Calculated properties

Calculations on O₉Sn₂Sr₃Zr (Cmmm) with HSE06@PBE yield a computed bandgap energy of 4.36 eV.

Calculations on ordered CdSe₀.₅Te₀.₅ (P3m1) with SCAN yield an E_form of -0.57 eV/atom.

Calculations on Mg2LaNi9 (R-3m) with GGA-PBEsol (remark: doubtful) yield a net magnetic moment μ of 0.13 μB/atom.

With GGA-PBE, we obtain for ordered Hf₀.₅Zr₀.₅O₂ (P4/nbm) (lattice parameters set to HfTiO₄ values) a computed bandgap energy of 3.80 eV.

With r²SCAN, we obtain for CaHf₂O₆Pb (P4/mmm) (remark: doubtful) a directionally averaged hole effective mass (harmonic mean) of 1.907 m_0.

With PBE+U, we obtain for Hf₂Se₈TiZr (I4̄) (remark: doubtful) an average electron effective mass of 1.27 m_0.

Calculations on a two-dimensional crystal of GaSbSeTe₂ (lattice parameters set to InSbSeTe₂ values) with GGA-PBEsol (remark: doubtful) yield an IP of 4.92 eV.

With LDA, we obtain for Ir2PtPdSi4 (Pm) a density of states N(E) averaged over approximately E_F ± 0.2 eV of 0.153 states/eV per atom.

Calculations on Lu4Ti3O12 (R-3) (-3% biaxial strain in the (0001) plane, other dimensions held) with mBJ yield a computed bandgap energy of 4.10 eV.

With LDA, we obtain for Pb8SeTe7 (C2/m) (-1.6% uniaxial strain along [010]) a V/N of 31.2 Å^3/atom.

With MACE-MPA-0 (machine-learned potential), we obtain for Hf4TiC5 (Immm) (+1.6% biaxial strain in the (100) plane, other dimensions held) an E(ε) − E(0) of 12.60 meV atom⁻¹ and an average in-plane stress (tensile positive) of 10.02 GPa.

With GGA-PBEsol, we obtain for antimony (Sb) (Pm3̄m) an a of 3.063 Å, a ρ_calc of 7.033 g cm⁻³ and a nearest-neighbor distance averaged over all atoms of 3.063 Å. Experimentally, it has a = 3.16 Å (diffraction). Experimentally, Sb (phase not stated) has a density of 6.691 g/cm³ (298 K, compressed).